Calculated properties

Task: estimate the r²SCAN result for ilmenite-type NaNbO3 (space group R-3).
Answer: computed Eg (direct) 4.57 eV
As measured, NaNbO3 (Pbcm) has a smallest direct gap of 4.45 eV (295 K, spectroscopic ellipsometry).